Simulation summary

rhombohedral Sb2Te3 in R-3m, at 6 GPa by r2SCAN+rVV10 → mean atomic volume 29.1 Å³/atom; vs measured: Sb2Te3 (R-3m) at ambient pressure: volume = 31.97 Å³/atom (302 K, diffraction)
monoclinic In3Al2As5 in Cm, under biaxial strain of -1.5% in the (001) plane by DFT (PBEsol) → mean atomic volume 25.5 Å³/atom
trigonal PbCdTe2 in P3m1, at 1.5 GPa by DFT-LDA → harmonic mean of the directional hole effective masses 0.371 m₀
MgCd3Zn3O7 in Cm by revPBE+D3 (remark: doubtful: it includes the strain energy of another functional's geometry) → enthalpy of formation -1.52 eV per atom
cubic PbZrO3 by TASK (remark: doubtful) → harmonic mean of the directional hole effective masses 1.581 m₀
TiMoCoAu in P4mm, +0.8% biaxial strain in the (001) plane by DFT (PBE) → electronic DOS in a window of about ±0.2 eV centered on the Fermi energy 1.044 states/eV per atom, ⟨vF⟩ 2.564 10⁵ m/s, ΔE vs. the undeformed cell 1.440 meV/atom, half-trace of the in-plane stress tensor (compression negative) 1.983 GPa
trigonal Se in P3121 by HSE06 hybrid DFT → theoretical lowest direct bandgap 1.122 eV; vs measured: smallest direct gap = 1.95 eV (at an unstated temperature)
trigonal In4Te2SeS in P3m1 by PBE+D3(BJ) → lattice parameter a 4.146 Å, lattice parameter c 16.71 Å, density 5.511 g cm⁻³, average nearest-neighbor distance 2.715 Å, shortest bond length from Te to its first coordination sphere 2.810 Å, longest Te–X distance (X = first-shell neighbor) 2.813 Å
CdZnO2 in P-4m2 by DFT-LDA → enthalpy of formation -1.45 eV per atom
trigonal In3GaSe4 in P3m1, under biaxial strain of -1% in the (0001) plane by PBE+D3(BJ) → lattice parameter a 3.926 Å, lattice parameter c 16.69 Å, density 5.442 g cm⁻³, average nearest-neighbor distance 2.608 Å, shortest bond length from Ga to its first coordination sphere 2.527 Å, longest Ga–X distance (X = first-shell neighbor) 2.625 Å
cubic Cs2CdPbBr6 in Fm-3m, under biaxial strain of -2% in the (001) plane by DFT (PBEsol) → theoretical lowest direct bandgap 2.524 eV
monoclinic Sc3InAl2N6 in C2, uniaxial strain ∥ [001]: -3% by rev-vdW-DF2 → electron effective mass 0.46 m₀